DFT results

crystal & symmetry & system & method & remark & result & measured \\
\hline
Cr$_2$CdS$_4$ & I4$_1$/amd, No. 141 & - & DFT (LDA) & doubtful: the moment doesn't fit the electron count, so bands are partly filled on this k-mesh & maximum site-projected spin moment 2.651 μB & Cr2CdS4 (normal cubic spinel, Fd-3m): ordered moment = 3 μB (single crystal, for Cr, 2 K, SQUID magnetometry) \\
Si$_2$CGe & P$\bar{4}$m2, No. 115 & neutral germanium interstitial (Ge$_{i}$), periodic cell with 32 atoms & DFT-PBE & - & maximum displacement of a host atom from its unrelaxed position 1.145 Å & - \\
Si$_3$GeSn$_2$ & I$\bar{4}$m2, No. 119 & - & DFT-PBEsol & without LO-TO splitting & highest Γ-point phonon frequency 369 cm-1 & - \\
Y$_2$In$_5$ScN$_8$ & Pm, No. 6 & - & DFT-PBEsol & - & electron band mass 0.13 m_0 & - \\
(311) fluorite-type SrF$_2$ surface & - & d$_{slab}$ = 5.3 Å & HSE06@PBE & - & ionization energy 7.95 eV & SrF2 (Fm-3m): ionisation energy = 10.96 eV (printed as work function, Fermi energy plus half the gap) \\
W & Im-3m & (111) surface, 7.3 Å film & DFT-PBE & doubtful: it includes the strain energy of another functional's geometry & surface energy σ 3.72 J/m2 & W (Im-3m): mean surface energy = 2.9 J/m² \\
NbTaLi$_2$O$_6$ & R3, No. 146 & neutral vacant tantalum site (VTa), periodic cell with 40 atoms & DFT-PBEsol & - & net magnetic moment of the simulation cell (spin only) 5 μB; maximum site-projected spin moment 0.599 μB & - \\
(11$\bar{2}$0) ZnCdSe$_2$ surface & R3m, No. 160 & d$_{slab}$ = 6.2 Å & HSE06@PBE & - & ionization energy 6.25 eV & - \\
hawleyite (CdS) & - & (110)-oriented surface, d$_{slab}$ = 6.2 Å & PBE+D3 & doubtful: it includes the strain energy of another functional's geometry & surface energy σ 0.59 J/m2 & - \\
SnZrS$_4$ & - & two-dimensional crystal & DFT-PBE & - & ionization energy 6.60 eV & - \\
LiNa$_3$C$_2$O$_6$ & Cm, No. 8 & - & DFT-PBEsol & - & electron band mass 0.67 m_0 & - \\
TaIrTe4 & - & Nb substituting for Ta in a sheet, 25% Nb & DFT-HSE06 & - & ionization energy 4.64 eV & - \\
HgNa$_2$O$_2$ & - & (110) slab, slab thickness of about 7 Å & PBE+D3(BJ) & - & EA 2.91 eV & - \\
GaIn$_2$AlTe$_4$ & I222, No. 23 & - & DFT-PBE & doubtful: the cell and its end members may not have kept one structure & energy relative to the composition-weighted average of In$_3$GaTe$_4$ and Al$_3$GaTe$_4$ in their I$\bar{4}$2m forms 64.69 meV/atom & - \\
WMoO4 & P-6m2 & neutral W vacancy, 24-atom cell & PBE+D3(BJ) & - & net magnetic moment of the simulation cell (spin only) 0.093 μB; maximum site-projected spin moment 0.021 μB & - \\
(0001) Y$_2$O$_3$ surface & R$\bar{3}$c, No. 167 & d$_{slab}$ = 12.5 Å & DFT (LDA) & - & EA 1.29 eV & Y2O3 (Ia-3): electron affinity = 1.84 eV \\
t-ZrO$_2$ & - & neutral vacant zirconium site (VZr), periodic cell with 24 atoms & DFT-PBEsol & - & net magnetic moment of the simulation cell (spin only) 4 μB; maximum site-projected spin moment 0.405 μB & - \\
(110) L10 NiPd surface & P4/mmm, No. 123 & d$_{slab}$ = 9.4 Å & r2SCAN+rVV10 & doubtful: it includes the strain energy of another functional's geometry & surface energy σ 2.25 J/m2 & - \\
CaBaF$_4$ & R$\bar{3}$m, No. 166 & - & HSE06@PBE & - & calculated bandgap 8.40 eV & - \\
NbScSe$_2$Te$_2$ & - & two-dimensional crystal & DFT-PBEsol & - & work function φ 5.14 eV & - \\
Bi$_2$O$_2$ClBr & P2$_1$/m, No. 11 & two-dimensional crystal, 1L & PBE+D3(BJ) & - & avg. NN distance r$_{NN}$ 2.594 Å; thickness between the outermost atoms 5.790 Å; lattice constant a 3.891 Å; lattice constant b 7.775 Å & - \\
Zr$_3$HfCN$_3$ & Pmmm, No. 47 & neutral nitrogen-on-carbon antisite (NC), 32-atom supercell, referenced to the pure elements & PET-MAD-S 1.6 (machine-learned potential) & - & formation energy E$_f$ -1.54 eV & - \\
Zr$_3$HfO$_8$ & I$\bar{4}$2m, No. 121 & neutral vacant zirconium site (VZr) (site 1 of 2), periodic cell with 24 atoms & DFT-PBE & - & average outward displacement of the defect's nearest neighbors 0.201 Å; maximum displacement of a host atom from its unrelaxed position 0.254 Å & - \\
MoWTaP$_3$ & P3m1, No. 156 & neutral tungsten-on-tantalum antisite (WTa), periodic cell with 24 atoms & DFT-r2SCAN & - & average outward displacement of the defect's nearest neighbors -0.028 Å; maximum displacement of a host atom from its unrelaxed position 0.030 Å & - \\